CrLaRuSi₂ (I4̄m2) by PBEsol => magnetic moment 0.41 μ_B/atom
CoFe₃ (Immm), (010) biaxial strain, ε = +1.5% by PBEsol => magnetic moment 2.35 μ_B/atom; vs experimental value: unstrained Fe0.75Co0.25 (alloy, Im-3m): saturation moment per atom 2.45 μB (magnetization)